Simulation summary

Co4Ni2MoNb (#65) was studied in SevenNet-0 (machine-learned potential), where its lowest zone-center optical phonon frequency (negative if imaginary) equals 91.59 1/cm.
Within hybrid DFT (HSE06), In3Co2Mn (#123) is found to have a magnetic moment of 1.1 μ_B/atom.
purple plague (gold dialuminide) (-1% uniaxial strain along [110]) was studied in DFT (r2SCAN), where its calculated density equals 7.718 g/cm³, its average nearest-neighbor distance equals 2.595 Å, its minimum first-shell coordination distance d_min of Al equals 2.595 Å, its longest Al bond length in the first coordination shell equals 2.601 Å and its mean ε_trans equals 0.367 %. Experiment gives unstrained AuAl2 (C1, Fm-3m) a density of 7.5 g/cm³.
Ni2Lu2O7 (#227) was studied in BEEF-vdW, where its νH equals 0.262, its polycrystalline longitudinal sound velocity equals 6.292 km s⁻¹, its transverse wave speed cT in a polycrystalline solid equals 3.571 km s⁻¹ and its Debye temperature (elastic) equals 532.7 K.
In3MgCo (#221) was studied in PET-OMat-S (machine-learned potential), where its average volume per atom equals 25 Å3/atom.
Hf3NbC2Si2 (P3m1) was studied in PET-OMat-S (machine-learned potential) (remark: without LO-TO splitting), where its highest optical phonon frequency at Γ equals 601 1/cm.
Within MN15-L, Pt4Pd4Si3Ge (#107) is found to have an average DOS within approximately ±0.4 eV of the Fermi level of 0.193 states/eV per atom.
La2PAs (#123) was studied in DFT (r2SCAN), where its elastic stiffness constant C44 equals 35.15 GPa, its νH equals 0.240, its polycrystalline longitudinal sound velocity equals 4.926 km s⁻¹, its transverse wave speed cT in a polycrystalline solid equals 2.881 km s⁻¹ and its Debye temperature (elastic) equals 310.1 K.
CoZnCsH6 (#149) (at 3 GPa) was studied in PBEsol+DMFT, where its maximum dynamically screened moment of a d shell in the paramagnetic state equals 0.000 Bohr magnetons and its largest unscreened (instantaneous) d-shell local moment equals 1.185 Bohr magnetons.
Within PET-OMAD-S+D3(BJ) (machine-learned potential), Mo2WS2Se4 (#8) is found to have a ΔEf of -0.8 eV/atom.
AlIn2PAs2 (#156) (at 3 GPa) was studied in LAK, where its directional harmonic mean hole mass ⟨1/mh*⟩⁻¹ equals 0.249 m0.
Ta7Ge (#139) was studied in SOGGA11 (remark: doubtful: it includes the strain energy of another functional's geometry), where its ΔEf equals 0.0 eV/atom.
SnIn2MgO6 (#164) was studied in r²SCAN+D3(BJ), where its average electron effective mass equals 0.18 m0.
Ru6AgNi (#10) was studied in DFT-PBEsol, where its Debye temperature (elastic) equals 490.1 K.
Within PET-OMat-S (machine-learned potential), Co3Cr2 (#139) (at 5 GPa) is found to have an average volume per atom of 11 Å3/atom.
Within hybrid DFT (HSE06), Al5CoNi4 (#123) (remark: without LO-TO splitting) is found to have a highest optical phonon frequency at Γ of 399 1/cm.
Cr2B3 (#63) was studied in MACE-MPA-0 (machine-learned potential), where its average volume per atom equals 8 Å3/atom. When Cr2B3 (Cmcm) is measured, the volume is 8.10 Å³/atom (diffraction).
Within EAM (force field), Ag2Ni7 (#189) is found to have an average volume per atom of 13 Å3/atom.
Ti4ZnSiC2 (P-6m2) was studied in hybrid DFT (HSE06) (remark: doubtful: it includes the strain energy of another functional's geometry), where its ΔEf equals -0.8 eV/atom.
Within DFT-PBEsol, MoHf8 (#139) is found to have an average volume per atom of 21 Å3/atom.
Within r²SCAN+SOC, Pt2GeSn (#43) is found to have an average DOS within approximately ±0.4 eV of the Fermi level of 0.381 states/eV per atom.
Ga2In2Te3Se3 (#8) (on the lattice of In2Ga2Te3S3) was studied in r²SCAN+D3(BJ), where its average nearest-neighbor distance equals 2.548 Å and its Se-site bond distance averaged over the first neighbor shell equals 2.501 Å.
CuAg3Se2 (#72) was studied in hybrid DFT (HSE06) (remark: doubtful: it includes the strain energy of another functional's geometry), where its relative energy vs. the R32 polymorph equals 19.47 meV atom⁻¹.
Within hybrid DFT (HSE06), TcRb3O4 (#121) (+1% uniaxial strain along [100]) is found to have a unit-cell edge length c of 8.341 Å, a calculated density of 4.007 g/cm³, an average nearest-neighbor distance of 2.183 Å, a minimum first-shell coordination distance d_min of Rb of 2.779 Å, a longest Rb bond length in the first coordination shell of 2.925 Å and a mean ε_trans of -0.468 %.